How well do first-principles methods describe Zn3(HPO4)(SeO3)2·H2O (P-1)?

Volume. Calculations give 11.57 Å³/atom with r²SCAN. Measurements give 11.59 Å³/atom (293 K, diffraction).